DFT results

r2SCAN meta-GGA gives ZrPd2Ag [I4/mmm] a density of 10.25 g/cm³, a mean distance to the nearest neighbour of 2.853 Å, a lattice constant a of 4.104 Å, a lattice constant c of 7.927 Å and a mean distance from the Ag site to its 12 nearest neighbours of 2.869 Å.
r2SCAN meta-GGA predicts that TaW4Ru [Cmm2] has a density of 17.78 g/cm³, a mean distance to the nearest neighbour of 2.695 Å, a lattice constant a of 3.175 Å, a lattice constant b of 4.507 Å, a lattice constant c of 13.28 Å and a mean distance from the Ru site to its 8 nearest neighbours of 2.713 Å.
r2SCAN meta-GGA predicts that FePdCu2 [P4mm] has a density of 9.521 g/cm³, a mean distance to the nearest neighbour of 2.547 Å, a lattice constant a of 2.675 Å, a lattice constant c of 7.053 Å and a mean distance from the Pd site to its 12 nearest neighbours of 2.656 Å.
r2SCAN meta-GGA predicts that Cd3HgS3Se [P3m1] has a density of 5.605 g/cm³, a mean distance to the nearest neighbour of 2.565 Å, a lattice constant a of 4.215 Å, a lattice constant c of 13.73 Å and a mean distance from the Hg site to its 4 nearest neighbours of 2.574 Å.
HSE06 hybrid DFT gives orthorhombic Ca1 O6 Sn2 Sr1 [Amm2, orthorhombic] a density of 6.035 g/cm³, a mean distance to the nearest neighbour of 2.140 Å, a lattice constant a of 7.615 Å, a lattice constant b of 3.154 Å, a lattice constant c of 10.57 Å and a mean distance from Ca to its 8 nearest neighbours of 2.506 Å.
r2SCAN meta-GGA predicts that tetragonal Cr1 Mg1 Ti2 [P4/mmm, tetragonal] has a density of 4.253 g/cm³, a mean distance to the nearest neighbour of 2.699 Å, a lattice constant a of 3.071 Å, a lattice constant c of 7.121 Å and a mean distance from the Cr site to its 8 nearest neighbours of 2.574 Å.
DFT (PBEsol) predicts that cubic C4 V3 Zr1 [Pm-3m, cubic] has a density of 6.197 g/cm³, a mean distance to the nearest neighbour of 2.139 Å, a lattice constant a of 4.278 Å and a mean distance from the Zr site to its 6 nearest neighbours of 2.139 Å.
r2SCAN meta-GGA gives orthorhombic Ag5 Au3 V2 [Amm2, orthorhombic] a density of 12.00 g/cm³, a mean distance to the nearest neighbour of 2.841 Å, a lattice constant a of 4.080 Å, a lattice constant b of 4.101 Å, a lattice constant c of 20.38 Å and a mean distance from Au to its 12 nearest neighbours of 2.901 Å.
DFT (PBEsol) predicts that rhombohedral Cd1 Mn1 Se2 [R-3m, rhombohedral] has a density of 6.543 g/cm³, a mean distance to the nearest neighbour of 2.640 Å, a lattice constant a of 3.307 Å, a lattice constant c of 26.14 Å and a mean distance from the Cd site to its 12 nearest neighbours of 3.379 Å.
r2SCAN meta-GGA predicts that monoclinic Ba2 Pb1 S4 Sr1 [P2/m, monoclinic] has a density of 4.819 g/cm³, a mean distance to the nearest neighbour of 3.079 Å, a lattice constant a of 7.600 Å, a lattice constant b of 4.399 Å, a lattice constant c of 7.625 Å and a β of the conventional cell of 109.5 °.
r2SCAN meta-GGA gives Li2HgSiS2Se2 [Fmm2] a density of 4.326 g/cm³, a mean distance to the nearest neighbour of 2.302 Å, a lattice constant a of 7.901 Å, a lattice constant b of 8.062 Å, a lattice constant c of 11.20 Å and a mean distance from the Li site to its 4 nearest neighbours of 2.470 Å.
r2SCAN+D3(BJ) predicts that monoclinic At2 F1 Y1 [Cm, monoclinic] has a density of 7.355 g/cm³, a mean distance to the nearest neighbour of 2.830 Å and a mean distance from Y to its 3 nearest neighbours of 2.383 Å.
rev-vdW-DF2 gives SbTeCl [P63mc] a density of 5.058 g/cm³, a mean distance to the nearest neighbour of 2.947 Å, a lattice constant a of 4.157 Å, a lattice constant c of 12.50 Å and a mean distance from the Sb site to its 6 nearest neighbours of 2.952 Å.
DFT (PBEsol) predicts that monoclinic ordered In0.5Ga0.5S [C2/c, monoclinic] has a density of 4.436 g/cm³, a mean distance to the nearest neighbour of 2.454 Å, a lattice constant a of 9.792 Å, a lattice constant b of 7.957 Å, a lattice constant c of 5.984 Å and a β of the conventional cell of 127.0 °.
r2SCAN meta-GGA predicts that tetragonal ordered Cd0.5Hg0.5S [P-4m2, tetragonal] (superlattice with a 3 + 3 repeat) has a density of 6.090 g/cm³, a mean distance to the nearest neighbour of 2.554 Å, a lattice constant a of 4.177 Å, a lattice constant c of 17.69 Å, a mean distance from Cd to its 4 nearest neighbours of 2.546 Å and a mean distance from Hg to its 4 nearest neighbours of 2.566 Å.
r2SCAN meta-GGA gives hexagonal Zn2 Zr1 [P6_3/mmc, hexagonal] a density of 7.304 g/cm³, a mean distance to the nearest neighbour of 2.689 Å, a lattice constant a of 4.564 Å, a lattice constant c of 5.596 Å and a mean distance from the Zr site to its 14 nearest neighbours of 3.066 Å. Measurements on Zn2 Zr1 (cubic, Fd-3m) find a density of 7.16 g/cm³.
r2SCAN+D3(BJ) gives 1T-TaTe2 [P-3m1, trigonal] a density of 8.891 g/cm³, a mean distance to the nearest neighbour of 2.788 Å, a lattice constant a of 3.696 Å, a lattice constant c of 6.884 Å and a mean distance from the Te site to its 3 nearest neighbours of 2.788 Å. As measured, TaTe2 (C2/m) has a density of 9.4 g/cm³. As measured, TaTe2 (P-3m1) has a = 3.7 Å (film, 1 layer, RHEED at room temperature).
HSE06+D3 predicts that BiSI [P21/m] has a density of 5.735 g/cm³, a mean distance to the nearest neighbour of 2.821 Å, a lattice constant a of 6.874 Å, a lattice constant b of 4.169 Å, a lattice constant c of 7.452 Å and a β of the conventional cell of 93.93 °. In experiments on BiSI (Pnma), the density is 6.87 g/cm³ (298 K, X-ray).
r2SCAN meta-GGA predicts that trigonal C1 Ge1 Sn10 [P3m1, trigonal] has a density of 5.668 g/cm³, a mean distance to the nearest neighbour of 2.651 Å, a lattice constant a of 4.433 Å, a lattice constant c of 21.89 Å and a mean distance from the Sn site to its first shell of neighbours of 2.751 Å.
r2SCAN meta-GGA gives YHf2B6 [P6/mmm] a density of 8.936 g/cm³, a mean distance to the nearest neighbour of 2.047 Å, a lattice constant a of 5.527 Å, a lattice constant c of 3.588 Å and a mean distance from the Y site to its 12 nearest neighbours of 2.592 Å.
r2SCAN meta-GGA predicts that Y2IrNi3 [R-3m] has a density of 9.591 g/cm³, a mean distance to the nearest neighbour of 2.682 Å, a lattice constant a of 5.044 Å, a lattice constant c of 12.87 Å and a mean distance from the Y site to its 16 nearest neighbours of 3.032 Å.
r2SCAN meta-GGA predicts that trigonal Ga2 Si2 Sr1 [P-3m1, trigonal] has a density of 4.198 g/cm³, a mean distance to the nearest neighbour of 2.624 Å, a lattice constant a of 4.173 Å, a lattice constant c of 7.429 Å and a mean distance from the Sr site to its 12 nearest neighbours of 3.398 Å.
r2SCAN meta-GGA predicts that trigonal Pb1 S2 Sn1 [P-3m1, trigonal] has a density of 6.224 g/cm³, a mean distance to the nearest neighbour of 2.953 Å and a mean distance from Pb to its 12 nearest neighbours of 3.462 Å. Experiment gives Pb1 S2 Sn1 (teallite, Pnma) a density of 6.36 g/cm³ (measured on mineral).
r2SCAN+D3(BJ) predicts that Bi3SbTe4S2 [Pm] has a density of 7.002 g/cm³, a mean distance to the nearest neighbour of 2.960 Å, a lattice constant a of 7.337 Å, a lattice constant b of 4.227 Å, a lattice constant c of 10.41 Å and a β of the conventional cell of 103.6 °.
r2SCAN meta-GGA predicts that orthorhombic N1 Pt1 Ti3 [Pmmm, orthorhombic] has a density of 8.654 g/cm³, a mean distance to the nearest neighbour of 2.199 Å, a lattice constant a of 2.919 Å, a lattice constant b of 3.987 Å, a lattice constant c of 5.816 Å and a mean distance from the Ti site to its 2 nearest neighbours of 2.050 Å.
r2SCAN meta-GGA predicts that trigonal Bi1 O6 Sb1 Sr1 [P312, trigonal] has a density of 6.212 g/cm³, a mean distance to the nearest neighbour of 2.074 Å, a lattice constant a of 5.434 Å, a lattice constant c of 5.375 Å and a mean distance from the Bi site to its 6 nearest neighbours of 2.107 Å.
r2SCAN meta-GGA predicts that orthorhombic C1 N1 Ru2 W2 [Imm2, orthorhombic] has a density of 13.79 g/cm³, a mean distance to the nearest neighbour of 2.051 Å, a lattice constant a of 3.993 Å, a lattice constant b of 4.175 Å, a lattice constant c of 8.611 Å and a mean distance from the W site to its 3 nearest neighbours of 2.099 Å.
r2SCAN meta-GGA predicts that tetragonal Ag2 Cu1 Nb1 Te4 [P-42m, tetragonal] has a density of 5.963 g/cm³, a mean distance to the nearest neighbour of 2.636 Å, a lattice constant a of 6.378 Å, a lattice constant c of 6.041 Å and a mean distance from the Nb site to its 4 nearest neighbours of 2.683 Å.
r2SCAN meta-GGA gives tetragonal Br5 Hf1 I1 Rb2 [I4mm, tetragonal] a density of 4.446 g/cm³, a mean distance to the nearest neighbour of 2.911 Å, a lattice constant a of 7.674 Å, a lattice constant c of 11.11 Å and a mean distance from the I site to its first shell of neighbours of 2.872 Å.
HSE06 hybrid DFT predicts that trigonal La1 O6 Po1 Rh1 [P312, trigonal] has a density of 7.074 g/cm³, a mean distance to the nearest neighbour of 2.065 Å, a lattice constant a of 5.335 Å, a lattice constant c of 5.207 Å and a mean distance from the Rh site to its 6 nearest neighbours of 2.012 Å.
rVV10 gives AtI3 [Cmc21] a density of 5.521 g/cm³, a mean distance to the nearest neighbour of 3.006 Å, a lattice constant a of 7.593 Å, a lattice constant b of 9.961 Å, a lattice constant c of 9.395 Å and a mean distance from the I site to its first shell of neighbours of 3.079 Å.
DFT (PBEsol) predicts that Ge6Se2Te3S [C2] has a density of 5.866 g/cm³, a mean distance to the nearest neighbour of 2.659 Å, a lattice constant a of 6.979 Å, a lattice constant b of 12.47 Å, a lattice constant c of 6.989 Å and a β of the conventional cell of 110.1 °.